Formula & Space group & System & Method & Remark & Result & experiment \\
\hline
GeSi$_{5}$C$_{6}$ & Pmm2 & on the lattice of SnSi5C6 & WC & - & calculated minimum direct band gap 1.300 eV & - \\
AuPdBa$_{2}$P$_{2}$ & P$\bar{6}$m2 & - & rev-vdW-DF2 & - & calculated electronic band gap 0.00 eV & - \\
Zn$_{3}$HgCd$_{2}$S$_{6}$ & P3m1 & +2% biaxial strain in the (10-10) plane & r2SCAN & - & E$_{strain}$ 5.923 meV atom⁻¹; mean biaxial stress (tension positive) 2.101 GPa & - \\
CoLu$_{2}$MgO$_{6}$ & R$\bar{3}$ & - & PBEsol+SOC & - & total magnetic moment per atom 0.10 μB/atom & - \\
ordered BaScAs$_{0.75}$P$_{0.25}$ & I4mm & - & HISS & - & mean atomic volume 33.2 Å³/atom & - \\
SrS$_{2}$ & Immm & - & B3PW91 & - & calculated electronic band gap 2.10 eV & SrS2 (C2/c): band gap = 2.47 eV (nanostructure, diffuse reflectance) \\
wurtzite ZnO & P63mc & -1% uniaxial strain along [11-20] & PBEsol & - & mean atomic volume 11.7 Å³/atom & unstrained ZnO (P63mc): volume = 11.90 Å³/atom (293 K, diffraction) \\
LaAuGa6 & P4/mmm & +1% biaxial strain in the (100) plane & PBEsol & - & DOS within ~0.2 eV of E$_{F}$ 0.271 states/eV per atom; E$_{strain}$ 1.215 meV atom⁻¹; mean biaxial stress (tension positive) 0.971 GPa & - \\
KHBr$_{2}$ & R$\bar{3}$m & -3.6% uniaxial strain along [1-100] & r2SCAN & doubtful: the cell may not be fully relaxed; without LO-TO splitting & ω$_{max}$(Γ) 818 cm-1 & - \\
MoTa$_{3}$Ge$_{2}$C$_{2}$ & P3m1 & - & MACE-MPA-0 (machine-learned potential) & - & mean atomic volume 13.8 Å³/atom & - \\
TaVO$_{4}$ & F222 & - & r2SCAN+rVV10 & not the ground state & total magnetic moment per atom 0.00 μB/atom & - \\
Ga$_{4}$CdP$_{4}$Te & R3m & - & r2SCAN+D3(BJ)-ATM & - & E$_{form}$ -0.42 eV atom⁻¹ & - \\
Y$_{2}$MgF$_{8}$ & C2/m & - & r2SCAN+D3(BJ)-ATM & - & mean atomic volume 12.8 Å³/atom & - \\
InB$_{4}$P$_{4}$Sb & I$\bar{4}$ & - & PBEsol & - & E$_{form}$ -0.07 eV atom⁻¹ & - \\
GaYSr & I4/mmm & - & HSE06 & without LO-TO splitting & ω$_{max}$(Γ) 165 cm-1 & - \\
Ti4Ni4In2BiSb & I-4 & -1% biaxial strain in the (001) plane & HSE06 & - & mean atomic volume 17.1 Å³/atom & - \\